NaY(IO3)4 (Cc): calculated and measured properties

Volume: measured: 15.15 Å³/atom (293 K, diffraction) | calculated: r²SCAN+rVV10 14.83 Å³/atom